BiIn₂Ni₆Sb [#25], ε_biax = -1% in the (100) plane / r2SCAN / unit-cell parameter a 4.238 angstrom / unit-cell edge length b 5.111 angstrom / length of lattice vector c 7.228 angstrom / ρ_calc 9.679 g/cm3 / mean nearest-neighbour distance 2.488 angstrom / shortest Sb–neighbor distance in the first coordination shell 2.375 angstrom
W2PtAl5 [P4/mmm] / PBEsol / unit-cell parameter a 3.833 angstrom / length of lattice vector c 8.148 angstrom / ρ_calc 9.676 g/cm3 / mean nearest-neighbour distance 2.711 angstrom
CFTS [#42] / PBE / unit-cell parameter a 7.732 angstrom / unit-cell edge length b 7.735 angstrom / length of lattice vector c 10.73 angstrom / ρ_calc 4.449 g/cm3 / mean nearest-neighbour distance 2.323 angstrom / shortest Fe–neighbor distance in the first coordination shell 2.290 angstrom; vs lab value: Cu2FeSnS4 (tetragonal (stannite), I-42m): density = 4.44 g/cm³ (calculated from lattice parameters, X-ray)
GeSiP₂ [#156], external pressure of 1 GPa / rVV10 / unit-cell parameter a 3.603 angstrom / length of lattice vector c 8.171 angstrom / ρ_calc 2.940 g/cm3 / mean nearest-neighbour distance 2.314 angstrom / shortest P–neighbor distance in the first coordination shell 2.271 angstrom / longest P–neighbour distance in the first coordination sphere 2.413 angstrom
14H-silicon carbide [#156] / PBEsol / unit-cell parameter a 3.079 angstrom / length of lattice vector c 35.24 angstrom / ρ_calc 3.223 g/cm3 / mean nearest-neighbour distance 1.885 angstrom / shortest C–neighbor distance in the first coordination shell 1.884 angstrom / longest C–neighbour distance in the first coordination sphere 1.893 angstrom; vs lab value: a = 3.08, c = 35.277 Å (diffraction); SiC (phase not stated): density = 3.21 g/cm³ (platelets)
AgSrAs [#194] / PBE / unit-cell parameter a 4.569 angstrom / length of lattice vector c 8.474 angstrom / ρ_calc 5.862 g/cm3 / mean nearest-neighbour distance 2.886 angstrom; vs lab value: a = 4.528, c = 8.294 Å (powder XRD)
GaBAsSb [R3m], at 7.5 GPa / LDA / unit-cell parameter a 3.195 angstrom / length of lattice vector c 23.72 angstrom / ρ_calc 6.588 g/cm3 / mean nearest-neighbour distance 2.180 angstrom / shortest As–neighbor distance in the first coordination shell 1.957 angstrom / longest As–neighbour distance in the first coordination sphere 1.957 angstrom
Ni₆CoMn [#123], -3% uniaxial deformation along [110] / PBEsol / unit-cell parameter a 3.432 angstrom / length of lattice vector c 7.122 angstrom / ρ_calc 9.229 g/cm3 / mean nearest-neighbour distance 2.391 angstrom / shortest Mn–neighbor distance in the first coordination shell 2.391 angstrom / longest Mn–neighbour distance in the first coordination sphere 2.500 angstrom
Nb2CN [R-3m], +1% biaxial strain in the (10-10) plane / PBEsol / unit-cell parameter a 3.119 angstrom / length of lattice vector c 15.50 angstrom / ρ_calc 8.019 g/cm3 / mean nearest-neighbour distance 2.188 angstrom / shortest C–neighbor distance in the first coordination shell 2.162 angstrom / longest C–neighbour distance in the first coordination sphere 2.173 angstrom
Hg₂Zn₂S₃Se [#25] / PBE / unit-cell parameter a 4.077 angstrom / unit-cell edge length b 8.104 angstrom / length of lattice vector c 5.862 angstrom / ρ_calc 6.061 g/cm3 / mean nearest-neighbour distance 2.448 angstrom / shortest Se–neighbor distance in the first coordination shell 2.477 angstrom
RuCo3Si8 [C2/m] / PBE / unit-cell parameter a 12.80 angstrom / unit-cell edge length b 3.811 angstrom / length of lattice vector c 6.710 angstrom / ρ_calc 5.157 g/cm3 / mean nearest-neighbour distance 2.331 angstrom / conventional-cell β 98.49 deg
scheelite-type zirconium germanate, +1.5% uniaxial deformation along [001] / PBEsol / unit-cell parameter a 4.852 angstrom / length of lattice vector c 10.69 angstrom / ρ_calc 6.012 g/cm3 / mean nearest-neighbour distance 1.839 angstrom / shortest O–neighbor distance in the first coordination shell 1.781 angstrom / longest O–neighbour distance in the first coordination sphere 1.781 angstrom; vs lab value: unstrained ZrGeO4 (scheelite type, I41/a): a = 4.87, c = 10.57 Å
InGaO₃ [#161], ε_biax = -1.5% in the (0001) plane / PBE / unit-cell parameter a 5.250 angstrom / length of lattice vector c 14.22 angstrom / ρ_calc 6.825 g/cm3 / mean nearest-neighbour distance 1.988 angstrom / shortest Ga–neighbor distance in the first coordination shell 1.953 angstrom / longest Ga–neighbour distance in the first coordination sphere 2.131 angstrom
trirutile cobalt tantalate / PBE+U / unit-cell parameter a 4.799 angstrom / length of lattice vector c 9.199 angstrom; vs lab value: a = 4.734, c = 9.171 Å (300 K, powder X-ray diffraction)
Y2GeSiO7 [Cm], +2% uniaxial strain along [001] / PBEsol / unit-cell parameter a 6.879 angstrom / unit-cell edge length b 8.967 angstrom / length of lattice vector c 4.943 angstrom / ρ_calc 4.349 g/cm3 / mean nearest-neighbour distance 1.785 angstrom / shortest Y–neighbor distance in the first coordination shell 2.202 angstrom
W₂Ta₃C₅ [#139], ε_biax = +0.8% in the (001) plane / PBE / unit-cell parameter a 3.162 angstrom / length of lattice vector c 22.17 angstrom / ρ_calc 14.54 g/cm3 / mean nearest-neighbour distance 2.205 angstrom / shortest W–neighbor distance in the first coordination shell 2.214 angstrom / longest W–neighbour distance in the first coordination sphere 2.236 angstrom
Al₄CoPd [#166], external pressure of 10 GPa / r2SCAN / unit-cell parameter a 3.969 angstrom / length of lattice vector c 19.56 angstrom / ρ_calc 5.101 g/cm3 / mean nearest-neighbour distance 2.365 angstrom / mean first-shell distance at the Al site 2.567 angstrom
WNbSSe₃ [#156] / rev-vdW-DF2 / unit-cell parameter a 3.345 angstrom / length of lattice vector c 12.74 angstrom / ρ_calc 7.337 g/cm3 / mean nearest-neighbour distance 2.532 angstrom
SnMn₃N [#166] / PBE / unit-cell parameter a 5.556 angstrom / length of lattice vector c 7.071 angstrom / ρ_calc 7.840 g/cm3 / mean nearest-neighbour distance 2.148 angstrom / shortest N–neighbor distance in the first coordination shell 1.990 angstrom / longest N–neighbour distance in the first coordination sphere 1.990 angstrom
AlGaP₂ [#156] / r2SCAN / unit-cell parameter a 3.855 angstrom / length of lattice vector c 6.349 angstrom / ρ_calc 3.224 g/cm3 / mean nearest-neighbour distance 2.364 angstrom / shortest P–neighbor distance in the first coordination shell 2.363 angstrom / longest P–neighbour distance in the first coordination sphere 2.380 angstrom
tetragonal tungsten trioxide [#130] / PBEsol / unit-cell parameter a 5.272 angstrom / length of lattice vector c 7.833 angstrom / ρ_calc 7.074 g/cm3 / mean nearest-neighbour distance 1.837 angstrom / shortest distance between tungsten and a neighbouring atom 1.772 angstrom; vs lab value: a = 5.288, c = 7.863 Å (diffraction); WO3 (P21/c): density = 7.16 g/cm³ (crystalline, approximate)
TiZr₂HfSi₄ [#25], external pressure of 12 GPa / LDA / unit-cell parameter a 3.716 angstrom / unit-cell edge length b 7.572 angstrom / length of lattice vector c 4.267 angstrom / ρ_calc 7.208 g/cm3 / mean nearest-neighbour distance 2.638 angstrom / shortest Ti–neighbor distance in the first coordination shell 2.614 angstrom
NiPd₃Sb₁₂ [#148] / PBE / unit-cell parameter a 13.39 angstrom / length of lattice vector c 8.242 angstrom
Cd₂SSe [#6] / PBE / unit-cell parameter a 6.987 angstrom / unit-cell edge length b 4.287 angstrom / length of lattice vector c 14.87 angstrom / ρ_calc 5.010 g/cm3 / mean nearest-neighbour distance 2.595 angstrom / conventional-cell β 90.00 deg